Computed values

According to r2SCAN meta-GGA, cobalt silver germanide (CoAgGe) (P21/m) has a maximum local magnetic moment of 1.52 μB, a magnetisation μ0M of 0.00 T, an absolute value of the spin polarization at EF of 0.00 % and a FM stabilisation energy against the most favourable competing order of -34 meV per magnetic atom.
At the r2SCAN+rVV10 level, NiGa2Sb3 (P3m1) shows a ρ of 6.78 g/cc, an E_hull (compound itself excluded from the hull) of 71 meV atom⁻¹, a cohesive energy per atom of 3.39 eV per atom and a DOS at the Fermi level of 0.25 per eV per atom.
At the r2SCAN+rVV10 level, Be2(NO3)3F (C2) shows a G-modulus of 6 GPa and a Young's modulus of elasticity of 17 GPa.
According to r2SCAN meta-GGA, titanium copper silicide (TiCu3Si3) (Cmcm) has an E_f of -0.25 eV per atom.
According to HSE06 hybrid DFT, strontium vanadium oxide (Sr4VO6) (I4/mmm) has a magnetic moment per atom of 0.09 μ_B/atom.
As measured, NbTe2 (C2/m) has a volume of 26.20 Å³/atom (diffraction). At the a learned potential, on a structure that the potential relaxed and DFT didn't level, NbTe2 (niobium(IV) telluride) (Pm) shows a volume after relaxation with a machine-learning interatomic potential instead of DFT of 26.22 Å3/atom, an energy of formation ΔEf from a machine-learned interatomic potential at the geometry optimized with that potential rather than DFT of -0.413 eV per atom and a ΔE_MLIP vs. competing phases (MLIP-relaxed, not DFT-relaxed) of 150 meV atom⁻¹.
At the r2SCAN meta-GGA level, the intermetallic FeCo2Rh2 (211) surface (P4/m) shows an E_vac − EF of 4.84 eV.
According to r2SCAN meta-GGA, iron cobalt aluminum phosphide (Fe4Co8Al3P) (P4/mmm) has a G-modulus of 116 GPa and a Young's modulus of elasticity of 293 GPa.
Measurements on HBO2 (I, cubic, P-43n) find a density of 2.486 g/cm³. According to r2SCAN+rVV10, HBO2 (metaboric acid) (Pca21) has a ρ of 2.68 g/cc, an E_hull (compound itself excluded from the hull) of 35 meV atom⁻¹ and a cohesive energy per atom of 5.59 eV per atom.
At the r2SCAN+rVV10 level, intermetallic Co2Rh (P-3m1) shows a volume of 12.0 Å3/atom.
At the r2SCAN meta-GGA level, CoPt4Al3 (I4/mmm) shows a G-modulus of 88 GPa and a Young's modulus of elasticity of 232 GPa.
At the r2SCAN, with a core hole level, Bi2ZnTiO6 (bismuth zinc titanate) (P1) (element: O) shows a mean EB(O 1s) with the core hole included of 527.96 eV and a largest O 1s core-level shift between any two sites of 0.54 eV.
At the r2SCAN+U level, KNiO2 (P21/c) shows a volume of 11.7 Å3/atom.
According to r2SCAN meta-GGA, intermetallic Fe6NiRh4Ga (P2/m) has a magnetic moment per atom of 1.89 μ_B/atom.
At the r2SCAN meta-GGA level, vaterite lutetium orthoborate (C2/c) shows a clamped-ion permittivity ε∞ computed with the r2SCAN functional of 3.38.
At the r2SCAN+U level, LiBa4MnWTeO12 (R3m) shows a ρ of 6.62 g/cc and an E_hull (compound itself excluded from the hull) of 24 meV atom⁻¹.
At the r2SCAN meta-GGA level, intermetallic BaCr5Fe3 (C2/m) shows a magnetic moment per atom of 0.00 μ_B/atom.
According to r2SCAN meta-GGA, calcium tin oxide (Ca4SnO5) (P21/m) has a ρ of 4.06 g/cc, an E_hull (compound itself excluded from the hull) of 71 meV atom⁻¹ and a cohesive energy per atom of 5.40 eV per atom.
At the r2SCAN+U+rVV10 level, CuMoO4 (cupric molybdate) (Cmcm) shows a ρ of 4.94 g/cc and an E_hull (compound itself excluded from the hull) of 68 meV atom⁻¹.
According to rev-vdW-DF2, NO2 (nitrogen(IV) oxide) (R-3) has a magnetic moment per atom of 0.00 μ_B/atom.
When NiSe (P63/mmc) is measured, the volume is 15.55 Å³/atom (diffraction). According to r2SCAN+rVV10, hexagonal NiSe (P63/mmc) has a volume of 15.9 Å3/atom.
At the r2SCAN+U+rVV10 level, CoWO4(CO2) (Pc) shows a ρ of 3.85 g/cc and an E_hull (compound itself excluded from the hull) of 199 meV atom⁻¹.
At the r2SCAN meta-GGA level, strontium scandium oxide (SrScO2) (Fd-3m) shows a magnetic moment per atom of 0.00 μ_B/atom.
In the lab, Ti3Al (P63/mmc) shows a bulk modulus of 113 GPa. According to r2SCAN meta-GGA, α2-trititanium aluminide has a bulk modulus K of 121 GPa.
At the r2SCAN meta-GGA level, TlAg2AsS4 (I-42m) shows an E_f of -0.23 eV per atom.
At the r2SCAN meta-GGA level, intermetallic Co3Cu5 (R-3m) shows a magnetic moment per atom of 0.23 μ_B/atom.
According to r2SCAN+rVV10, AgCu2PO4 (Cmcm) has a computed Eg of 0.51 eV.
According to r2SCAN meta-GGA, cobalt rhodium silicide (Co2RhSi) (Cmcm) has a maximum local magnetic moment of 1.69 μB, a magnetisation μ0M of 0.00 T, an absolute value of the spin polarization at EF of 0.00 % and a FM stabilisation energy against the most favourable competing order of -17 meV per magnetic atom.
At the r2SCAN meta-GGA level, HfMn7Co16Si8 (Fm-3m) shows a magnetic moment per atom of 1.16 μ_B/atom.
At the r2SCAN meta-GGA level, molybdenum silver silicide (MoAgSi2) (P4/nmm) (nonmagnetic calculation) shows an E_f of -0.22 eV per atom.
According to r2SCAN meta-GGA, the (10-10) face of niobium chromium arsenide (NbCrAs2) (P-3m1) has a surface energy σ of 1.16 J/m².
According to r2SCAN+U+rVV10, NiCo2SnO6 (R-3) has a ρ of 6.69 g/cc and an E_hull (compound itself excluded from the hull) of 71 meV atom⁻¹.